Computed values

HSE06 predicts that CdC2N2S2 in C2/c has a volume of 20.9 Å³/atom.
GAM gives tetragonal Ba2OTe in P4/nmm (-1% biaxial strain in the (001) plane) a volume of 33.8 Å³/atom. When unstrained Ba2OTe (P4/nmm) is measured, the volume is 31.49 Å³/atom (200 K, diffraction).
r2SCAN+D3(BJ) gives rhombohedral ZnI2 in R-3m a volume of 32.0 Å³/atom.
HSEsol gives orthorhombic V2Pd2GeSi in Pmc21 (remark: doubtful) a volume of 14.4 Å³/atom.
WC predicts that tetragonal ScPt2Ag in P4/mmm has a volume of 16.0 Å³/atom.
PBEsol predicts that tetragonal MgMnCu4Zn2 in P4/mmm has a volume of 12.9 Å³/atom.
PET-OMat-S (machine-learned potential) predicts that tetragonal MgMnGe in P4/nmm has a volume of 16.3 Å³/atom. Experiment gives it a volume of 17.14 Å³/atom (diffraction).
PBEsol gives cubic YSi3 in Pm-3m a volume of 17.1 Å³/atom.
MACE-MPA-0 (machine-learned potential) predicts that rhombohedral Mg2HfGeO6 in R3 (R3 order with 23% unlike pairs) has a volume of 11.0 Å³/atom.
SevenNet-l3i5 (machine-learned potential) gives Ca3Ag4In2 in C2/m (+2.4% uniaxial strain along [100]) a volume of 25.1 Å³/atom.
r2SCAN predicts that orthorhombic Au2CdGeS4 in Amm2 has a volume of 23.0 Å³/atom.
PET-OMat-S (machine-learned potential) gives rock-salt BaO a volume of 22.1 Å³/atom.